{"compound": "V_O3 (threefold site) adjacent to Si in ZrO2 with Δμ(O) = −3 eV", "method": "Our DFT code (r2SCAN, Freysoldt)", "optical trap depth of the first electron [eV]": 1.75, "correlation energy U of the defect center [eV]": -0.0120, "E_B [eV]": 0.860}
{"compound": "Pd6P", "space_group": "P4/mmm", "system": "(1 1 2) slab", "method": "r2SCAN", "surface energy γ [J/m^2]": 1.4}
{"compound": "NbIO6", "space_group": "P21/c", "method": "r2SCAN+rVV10", "total magnetic moment per atom [μB per atom]": 0.0}
{"compound": "CoLaSi", "space_group": "P4/nmm", "system": "(0 0 1) slab", "method": "PBE", "surface energy γ [J/m^2]": 0.4}
{"compound": "NbN/2.5 nm HfO2/0.4 nm SiO2 gate stack with 3 N in the O layer and 4 Ir in the contact atomic layer", "method": "VASP (PBE)", "threshold voltage [V]": 0.159, "base-10 logarithm of the gate leakage current density [A/cm²]": -4.64, "channel sheet charge density [10¹²/cm²]": 9.72, "effective work function (EWF) [eV]": 4.36}
{"compound": "Ga3AlO6", "space_group": "Pna21", "method": "r2SCAN", "total magnetic moment per atom [μB per atom]": 0.0}
{"compound": "layer of AlIn3As4 on −0.5%-strained GaSb, starting with the cation plane", "method": "VASP (LAK)", "remark": "positive if it keeps its carrier in the second material", "valence-band offset ΔE_v [eV]": 0.785, "conduction band edge discontinuity at the interface [eV]": -0.413}
{"compound": "Sn4Cu4Th3", "space_group": "Immm", "system": "(1 1 0) slab", "method": "r2SCAN", "ΔE_ads of undissociated NH3 at the r²SCAN level [eV]": -1.11}
{"compound": "BAs, doped with 10^19.6 cm⁻³ Be and 10^18.6 cm⁻³ S, grown at 900 °C with anion share 0.5 and 10^−1 bar of hydrogen, annealed at 700 °C", "method": "Our DFT code (r2SCAN)", "remark": "in holes, at the solubility limit; an upper limit", "log₁₀(doping limit/cm⁻³)": 0.0000}
{"compound": "CuInSe2, doped with 10^18.5 cm⁻³ Cd, grown at 550 °C with anion share 1 and copper share 1", "method": "VASP (PBEsol)", "remark": "a lower limit", "solid solubility as log10(atoms/cm³)": 21.50}
{"compound": "BaSrCdF6", "space_group": "P3m1", "method": "r2SCAN", "ρ_calc [g cm⁻³]": 5.12, "energy relative to the most stable decomposition products [meV atom⁻¹]": 46, "atomization energy per atom [eV/atom]": 4.72}
{"compound": "Sr2ScTaO6", "space_group": "P21/c", "method": "r2SCAN (on a learned potential's structures, which DFT didn't relax again where its forces were small, with any size correction from that potential's own relaxations)", "Cu interstitial migration barrier [eV]": 0.94}
{"compound": "YCuTe2", "space_group": "P3m1", "method": "r2SCAN+rVV10", "theoretical bandgap [eV]": 0.8, "lab value": "YCuTe2 (low-temperature trigonal, P-3m1): band gap = 0.6 eV (ceramic)"}
{"compound": "threefold-coordinated oxygen vacancy adjacent to Ti in polar HfO2 at Δμ(O) = −4.5 eV", "method": "VASP (HSE06 single points, Freysoldt)", "optical trap depth of the first electron [eV]": 3.84, "E_B [eV]": 0.463}
{"compound": "KH4F5", "space_group": "I41/a", "method": "r2SCAN+rVV10", "atomic volume [Å3/atom]": 12}
{"compound": "AuLi2Na", "space_group": "Fm-3m", "method": "LDA", "atomic volume [Å3/atom]": 16}
{"compound": "Si–Si(NH) dimer bearing H3CO– (left) and –OH (right) groups and subjected to +1.5% strain", "method": "Quantum ESPRESSO (PBE, equivalent core)", "ΔBE(N 1s) [eV]": -1.23, "ΔE_B(Si 2p) of the right atom [eV]": 0.93}
{"compound": "kyawthuite (BiSbO4)", "method": "r2SCAN", "ρ_calc [g cm⁻³]": 8.31, "energy relative to the most stable decomposition products [meV atom⁻¹]": -73, "atomization energy per atom [eV/atom]": 4.21}
{"compound": "ZnCuS2", "space_group": "P-4m2", "system": "(1 1 6) slab", "method": "r2SCAN", "surface energy γ [J/m^2]": 0.5}
{"compound": "TiInSBr5", "space_group": "P2/m", "system": "(0 0 1) slab", "method": "the study of adsorption in HSE06 (starting from r2SCAN+rVV10's structures)", "adsorption energy E_ads of H at the HSE06 level [eV]": -0.10}
{"compound": "CsBO2", "space_group": "C2", "method": "r2SCAN+rVV10", "E_form [eV/atom]": -2.4, "lab value": "CsBO2 (R-3c): formation enthalpy = -972 kJ/mol (298 K)"}
{"compound": "PtTaSi", "space_group": "Pnma", "method": "r2SCAN+rVV10", "theoretical bandgap [eV]": 0.0}
{"compound": "AlLaF6", "space_group": "R-3", "system": "(11-20) slab", "method": "DD-RSH-CAM, with the vacuum from r2SCAN+rVV10", "ionization energy (IE) calculated with the DD-RSH-CAM hybrid functional [eV]": 13.50, "E_vac − E_CBM (DD-RSH-CAM) [eV]": 0.22}
{"compound": "Ta2Si", "space_group": "I4/mcm", "method": "r2SCAN", "total magnetic moment per atom [μB per atom]": 0.0}